Measurements on SrTa2O6 (Pnma) find a band gap of 4.4 eV (powder, diffuse-reflection absorption spectroscopy). Measurements on SrTa2O6 (orthorhombic, Pnma) find a band gap of 4.4 eV. strontium metatantalate (space group P4/mmm) was studied in HSE06, where its calculated lowest direct bandgap equals 4.24 eV, its calculated E$_{g}$ (with SOC) equals 3.59 eV and its calculated direct band gap with SOC equals 4.12 eV.
Br2 Cl4 Ru1 Tl2 (space group C2/m) was studied in r2SCAN+rVV10, where its m* of holes at 4° from the a-axis equals 1.7 mₑ, its effective hole mass parallel to b equals 2.2 mₑ and its hole effective mass at 4° from the normal to the ab plane equals 21 mₑ.
Ag1 Cu3 Pd2 (space group P4/mmm) was studied in r²SCAN, where its DOS at E$_{F}$ equals 0.22 per eV per atom.
Hf2Ni3CuIn2 (space group P3m1) was studied in r²SCAN, where its interband imaginary permittivity ε″ at 3 eV equals 16 and its interband imaginary permittivity ε″ at 5 eV equals 10.